First-principles data

crystal & space group & system & method & remark & result & experiment \\
\hline
cubic KBaZrNbO$_6$ & F-43m, #216 & ε$_{biax}$ = -0.8% in the (001) plane & HSE06@PBE & - & calculated smallest direct gap 4.233 eV & - \\
orthorhombic CoFe & Cmmm, #65 & uniaxially strained by +2.25% along [001] & MEAM (force field) & - & volume 11.5 Å³ per atom & unstrained CoFe (Pm-3m): volume = 11.66 Å³/atom (diffraction) \\
hexagonal CoNb$_3$S$_6$ & P6$_3$22, #182 & ε$_{biax}$ = +3% in the (0001) plane & GFN1-xTB (tight binding) & - & density of states within about 0.4 eV of the Fermi level 0.920 states/eV per atom; energy relative to the unstrained cell 11.77 meV/atom; mean in-plane stress, positive in tension 3.612 GPa & - \\
trigonal SnNCl & P3m1, #156 & uniaxially strained by -3% along [1-100] & PBE+D3 & - & calculated band gap 0.74 eV & - \\
trigonal CoPdCu & P-3m1, #164 & ε$_{biax}$ = +0.75% in the (0001) plane & GGA-PBEsol & - & density of states within about 0.2 eV of the Fermi level 0.947 states/eV per atom; spin polarisation near the Fermi level -63.19 %; largest spin moment on one atom 1.859 μB; energy relative to the unstrained cell 1.150 meV/atom & - \\
trigonal CSi$_3$ & P3m1, #156 & uniaxially strained by +1.2% along [0001] & GGA-PBEsol & doubtful & energy relative to the unstrained cell 0.998 meV/atom & - \\
monoclinic ZrO$_2$ & - & - & SevenNet-0 (machine-learned potential) & - & energy relative to the fluorite structure -66.21 meV/atom & - \\
α-CsPbI$_3$ & - & - & PBE+D3 & - & formation energy -1.35 eV per atom & CsPbI3 (Pnma): formation enthalpy = -538.9 kJ/mol (solution calorimetry in DMSO) \\
rock-salt ZrN & - & - & GGA-PBE & - & density of states at the Fermi level 0.348 states/eV per atom; mean Fermi velocity 9.903 10⁵ m/s; shear modulus (Hill average) 152.6 GPa; Young's modulus (Hill average) 380.5 GPa; elastic constant C11 533.4 GPa; elastic constant C12 109.2 GPa & shear modulus = 160 GPa, Young's modulus = 495 GPa (fcc), C11 = 471 GPa (295 K, neutron scattering), C12 = 88 GPa (rock salt) \\
Ga5AlPAs5 & P3m1 & +1.5% uniaxial strain along [1-100] & GGA-PBE & - & volume 23.4 Å³ per atom & - \\
orthorhombic MnFeF$_4$ & Cmmm, #65 & - & PET-OMat-S (machine-learned potential) & - & shear modulus (Hill average) 29.72 GPa; Young's modulus (Hill average) 79.99 GPa & - \\
KLuF4 & R-3m & - & GGA-PBEsol & doubtful & hole mass (harmonic mean over directions) 3.594 m_e & - \\
gamma-P3N5 & Imm2 & - & PBE0@PBE & - & calculated band gap 4.85 eV & P3N5 (amorphous): optical gap = 5.1 eV (film, approximate value) \\
tetragonal YAlO$_3$ & I4/mcm, #140 & - & GGA-PBE & - & lattice constant a 5.249 Å; lattice constant c 7.475 Å; density 5.286 g/cm³; mean distance to the nearest neighbour 1.979 Å; shortest distance from Al to another atom 1.869 Å & YAlO3 (perovskite, Pnma): density = 5.37 g/cm³ (single crystal) \\
hexagonal SrGa$_2$ & P6/mmm, #191 & - & r²SCAN & - & density of states within about 0.2 eV of the Fermi level 0.398 states/eV per atom; mean Fermi velocity 5.677 10⁵ m/s & - \\
O2-lithium cobalt oxide & P63mc & -0.75% (0001) biaxial strain & GGA-PBEsol & - & strain normal to the (0001) plane 0.407 % & - \\
trigonal Ta$_5$V$_5$N$_{12}$ & P321, #150 & - & HSE & - & largest spin moment on one atom 1.103 μB & - \\
Ruddlesden–Popper Sr$_3$Co$_2$O$_5$Cl$_2$ & - & uniaxially strained by -1.5% along [110] & PBE+D3(BJ) & doubtful & largest spin moment on one atom 1.232 μB & - \\
rhombohedral ordered Ga$_{0.5}$Al$_{0.5}$As$_{0.5}$Sb$_{0.5}$ & R3m, #160 & - & GGA-PBE & - & volume 26.7 Å³ per atom & - \\
C54 TiSi$_2$ & Fddd, #70 & uniaxially strained by -1% along [001] & GGA-PBE & - & density of states within about 0.2 eV of the Fermi level 0.364 states/eV per atom; energy relative to the unstrained cell 1.782 meV/atom; uniaxial stress, positive in tension -4.037 GPa & - \\
trigonal SnAs$_2$CSe$_5$ & P3m1, #156 & - & HSE & doubtful: the gap is so narrow that the bands may be crossed or inverted & calculated smallest direct gap 0.204 eV & - \\
orthorhombic MnFe$_2$Co & Cmmm, #65 & +4.5% (100) biaxial strain, out-of-plane dimension fixed & GGA-PBEsol & - & mean distance to the nearest neighbour 2.483 Å; shortest distance from Fe to its first shell of neighbours 2.483 Å; longest distance from Fe to its first shell of neighbours 2.492 Å & - \\
monoclinic TeSe$_5$ & C2, #5 & - & GGA-PBEsol & - & lattice constant a 12.64 Å; lattice constant b 4.070 Å; lattice constant c 7.111 Å; density 5.699 g/cm³; mean distance to the nearest neighbour 2.487 Å; β of the conventional cell 123.7 ° & - \\
NiAs-type SnCu & - & uniaxially strained by -3% along [0001] & GGA-PBEsol & doubtful & energy relative to the unstrained cell 7.633 meV/atom & - \\